Calculations on a freestanding sheet of MoSSe (uniaxially strained in-plane by +2%, normal to a shortest lattice vector, remaining dimensions unchanged) with GGA-PBEsol (remark: doubtful) yield an electron affinity of 4.51 eV.
Calculations on BaPbZr2O6 (No. 25) (+3% strain applied along the [001] axis) with DFT-LDA (remark: doubtful) yield a direction-averaged hole mass m_h (harmonic mean) of 0.969 mₑ and an applied uniaxial stress (σ > 0 for tension) of 3.973 GPa.
Calculations on LiRhCuBi (No. 216) with GGA-PBEsol yield an a-axis length of 6.323 Å, a density of 10.05 g cm⁻³ and a mean nearest-neighbor separation of 2.738 Å.
With GGA-PBE, we obtain for a sheet of SnZnS2 (remark: doubtful) an electron affinity of 4.60 eV.
With GGA-PBE, we obtain for Ba2AlPSe6 (No. 123) an enthalpy of formation of -0.88 eV/atom.
With PBE+D3(BJ), we obtain for In2Ga2SSe3 (P3m1) (+1% biaxial strain in the (0001) plane) a calculated smallest valence-to-conduction band gap at the same k-point of 0.290 eV.
As measured, unstrained HfO2 (monoclinic, P21/c) has a smallest direct gap of 5.61 eV (powder, 300 K, diffuse reflectance). Calculations on monoclinic HfO2 (P21/c) (-2% uniaxial strain along [001]) with HSE06@PBE yield a calculated smallest valence-to-conduction band gap at the same k-point of 6.088 eV.
With MS2, we obtain for Zr2TiNbC2Si2 (No. 25) (-0.8% equibiaxial strain in (010)) a calculated bandgap energy of 0.00 eV.
Experimentally, CoFe (Pm-3m) at ambient pressure has a saturation moment per atom of 2.4 μB (nearly complete atomic order). Calculations on B2 CoFe (No. 221) (at 15 GPa) with r²SCAN yield a magnetic moment per atom of 2.36 μB per atom.
With r²SCAN, we obtain for AuScZn2 (Fm-3m) an enthalpy of formation of -0.49 eV/atom.
With SevenNet-0 (machine-learned potential), we obtain for CSi5 (No. 187) (+1% equibiaxial strain in (0001)) a volume of 16.6 Å³ per atom.
With GGA-PBEsol, we obtain for In3AlP2Bi2 (R3m) a near-Fermi-level density of states (DOS, window half-width ≈ 0.2 eV) of 0.160 states/eV per atom, a shear modulus (VRH average) of 17.38 GPa, an E_Hill of 46.58 GPa, an elastic stiffness constant C11 of 71.93 GPa, an elastic stiffness constant C12 of 36.51 GPa and an elastic stiffness constant C13 of 33.42 GPa.
Calculations on Si11C (No. 6) (+1% equibiaxial strain in (001)) with r²SCAN yield a calculated bandgap energy of 0.00 eV.
Calculations on TaW3Ag (Cm) (at 7.5 GPa) with LDA (VWN) yield a calculated bandgap energy of 0.00 eV.
With EAM (force field), we obtain for B11 TiCu (+1.5% equibiaxial strain in (110)) an E_strained − E_unstrained of 4.255 meV/atom and a mean biaxial stress (tension positive) of 2.948 GPa.
With GGA-PBE, we obtain for Mg2ZnO3 (Immm) a calculated bandgap energy of 2.67 eV.